{"formula": "trigonal TiSnS3Te", "sg": "P3m1", "case": "(0001) in-plane biaxial strain of +1%", "xc": "LDA", "volume [Å³/atom]": 22.1}
{"formula": "orthorhombic HfSiO4", "sg": "Ima2", "case": "under uniaxial strain of -1% in the [100] direction", "xc": "SevenNet-0 (machine-learned potential)", "volume [Å³/atom]": 25.4, "measured": "unstrained HfSiO4 (I41/amd): volume = 10.73 Å³/atom (diffraction)"}
{"formula": "hexagonal MoCo9", "sg": "P-6m2", "case": "(0001) in-plane biaxial strain of +0.8%", "xc": "EAM (force field)", "volume [Å³/atom]": 11.9}
{"formula": "orthorhombic Pb2HgS3", "sg": "Immm", "xc": "LDA", "volume [Å³/atom]": 23.0}
{"formula": "Ge2V2Te5", "sg": "P-3m1", "xc": "LDA", "volume [Å³/atom]": 23.8}
{"formula": "tetragonal SrPbNb2O6", "sg": "P4/mmm", "xc": "SCAN", "volume [Å³/atom]": 13.5}
{"formula": "CoPt2Cu", "sg": "P2/m", "xc": "EAM (force field)", "volume [Å³/atom]": 12.9}
{"formula": "monoclinic HfZrTa3NbC6", "sg": "Cm", "case": "under uniaxial strain of +2.25% in the [001] direction", "xc": "PBEsol", "volume [Å³/atom]": 11.6}
{"formula": "monoclinic KV4O8", "sg": "Cm", "xc": "PBE+U", "volume [Å³/atom]": 11.8, "measured": "KV4O8 (I4/m): volume = 11.13 Å³/atom (diffraction)"}
{"formula": "rhombohedral HgZnSSe", "sg": "R3m", "xc": "PBE", "volume [Å³/atom]": 25.4}
{"formula": "CoNiSi4", "sg": "C2/m", "case": "+3% biaxial strain in the (001) plane", "xc": "SevenNet-l3i5 (machine-learned potential)", "volume [Å³/atom]": 13.2}
{"formula": "tetragonal RuCoSi2", "sg": "P4/mmm", "case": "P = 12 GPa", "xc": "PW91", "volume [Å³/atom]": 11.3}
{"formula": "tetragonal Pt2ZnAg", "sg": "P4/mmm", "case": "(001) in-plane biaxial strain of -3%", "xc": "PBEsol", "volume [Å³/atom]": 14.7}
{"formula": "In4PAs3", "sg": "R3m", "case": "+2.4% uniaxial strain along [11-20]", "xc": "GFN1-xTB (tight binding)", "volume [Å³/atom]": 27.8}
{"formula": "trigonal ZrMoN2", "sg": "P-3m1", "case": "ordering with P-3m1 symmetry, 8% of pairs unlike", "xc": "PBEsol", "volume [Å³/atom]": 10.9}
{"formula": "rhombohedral ordered SnS0.5Se0.5", "sg": "R-3m", "xc": "LDA", "volume [Å³/atom]": 24.4}